Compound	Symmetry	System	Method	Remark	Result	measured
Sn₃Ge₃N₈	R3	-	PBE	-	length of lattice vector a 10.19 angstrom; unit-cell edge length c 6.312 angstrom; calculated density 6.028 g/cm³; average nearest-neighbor distance ⟨d_NN⟩ 1.910 angstrom	-
SnSi₄C₅	P3m1	-	PBE	-	theoretical E_g (direct) 2.571 eV	-
InGaO₃	P6₃/mmc	(0001) in-plane biaxial strain of +1.6%	PBE	-	average electron effective mass 0.17 mₑ	-
LiAuS₂	Pnnm	-	LDA	-	theoretical E_g (direct) 1.098 eV	-
B2 WMo	Pm-3m	+1.5% biaxial strain in the (001) plane	EAM (force field)	-	lowest Γ-point phonon frequency excluding acoustic modes (imaginary reported as negative) 184.1 cm-1	-
CrFeNi₂	Pmmm	(001) in-plane biaxial strain of -1.6%	PBE	-	distance from nickel to the furthest atom in its first coordination sphere 2.514 angstrom; strain component in the direction normal to (001) 0.912 %	-
CoZn₅O₆	P3m1	-	PBEsol	-	net magnetic moment μ 0.3 μB/atom	-
CuAu-ordered Ga2PAs	P-4m2	-	PBEsol	-	theoretical VBM–CBM gap 1.0 eV	Ga2PAs (alloy, F-43m): band gap 2.0 eV (300 K)
NaMo₂O₄	Fd3̄m	-	MACE-MPA-0 (machine-learned potential)	not the ground state	lowest Γ-point phonon frequency excluding acoustic modes (imaginary reported as negative) -348.9 cm-1	-
cobaltous chloride	-	2D sheet	PBE	-	valence band maximum below the vacuum level 6.3 eV	-
LuScSi2O7	C2	-	PBE	-	average electron effective mass 2.28 mₑ	-
ScGaN₂	P3m1	-	PBE	without LO-TO splitting	highest optical phonon frequency at Γ 601 cm-1	-
Cu₂InGaO₄	P3̄m1	-	r2SCAN	-	VRH shear modulus G 46.73 GPa; Young's modulus E in the Hill approximation 127.2 GPa; elastic modulus C11 200.8 GPa; elastic modulus C12 92.09 GPa; elastic modulus C13 111.2 GPa	-
B₃PAsSb	P3m1	-	PBEsol	-	average electron effective mass 0.31 mₑ	-
MgZn₄O₅	Cm	-	MACE-MPA-0 (machine-learned potential)	-	VRH shear modulus G 42.94 GPa; Young's modulus E in the Hill approximation 115.8 GPa	-
Sr₂SnTiO₆	Fm3̄m	-	r2SCAN	-	energy difference ΔE with respect to the P4/mmm phase -9.35 meV atom⁻¹	-
Cd4SSeTe2	Pm	-1.5% biaxial strain in the (001) plane	PBEsol	-	volume 30 Å³ per atom	-
vanadium(IV) sulfide	P6₃mc	at the lattice parameters of SnS₂	LDA	-	net magnetic moment μ 0.3 μB/atom	-
Mg3Cd5O8	Pm	-	HSE06@PBE	-	theoretical E_g (direct) 1.659 eV	-
rock-salt GaAs	Fm-3m	on the lattice of AlAs	PW91	without LO-TO splitting	highest optical phonon frequency at Γ 135 cm-1	unstrained GaAs (F-43m): highest zone-centre phonon 268.2 cm⁻¹ (far-infrared ellipsometry)
GeSi₅	Pmma	-0.8% uniaxial strain parallel to [010]	r2SCAN	-	hole conductivity effective mass (directional harmonic mean) 0.203 mₑ; elastic strain energy 0.724 meV atom⁻¹; uniaxial normal stress (compression negative) -1.371 GPa	-
fluorite-type nickel disilicide	-	(110) in-plane biaxial strain of +3%	MACE-MPA-0 (machine-learned potential)	-	volume 14 Å³ per atom	unstrained NiSi2 (Fm-3m): volume 13.17 Å³/atom (diffraction)
monoclinic HfO2	P21/c	-	PBEsol	-	volume 11 Å³ per atom	volume 11.53 Å³/atom (diffraction)
MnBr2	P-1	on the lattice of CrBr2	rev-vdW-DF2	-	net magnetic moment μ 0.0 μB/atom	-
GeSn3Si2N8	C2	-	SevenNet-l3i5 (machine-learned potential)	-	VRH shear modulus G 64.35 GPa; Young's modulus E in the Hill approximation 168.9 GPa	-
magnesium hafnate	C2/m	at the lattice parameters of MgTiO₃	B3LYP	-	theoretical VBM–CBM gap 6.0 eV	-
TiVO₄	Pmn2₁	-	PBEsol	-	density of states N(E) averaged over approximately E_F ± 0.4 eV 0.347 states/eV per atom; degree of spin polarisation around E_F 85.58 %; largest atomic spin magnetic moment 0.764 Bohr magnetons	-
HfZr₃O₈	Amm2	(001) in-plane biaxial strain of -2%	PBEsol	doubtful	hole conductivity effective mass (directional harmonic mean) 1.193 mₑ	-
LiBr	-	sheet	LAK	-	theoretical VBM–CBM gap 6.2 eV	-
Ga3B2Sb5	R3m	-	r2SCAN	-	enthalpy of formation 0.1 eV atom⁻¹	-
tetragonal barium metatitanate	-	+1% [001] uniaxial strain, lateral dimensions fixed	PBEsol	-	theoretical E_g (direct) 2.248 eV	unstrained BaTiO3 (tetragonal, P4mm): smallest direct gap 3.13 eV (single crystal, 298 K, from k^2 extrapolation, optical absorption edge)
Ta₂SbVO₁₀	Pm	-	MACE-MPA-0 (machine-learned potential)	-	lowest Γ-point phonon frequency excluding acoustic modes (imaginary reported as negative) -560.7 cm-1	-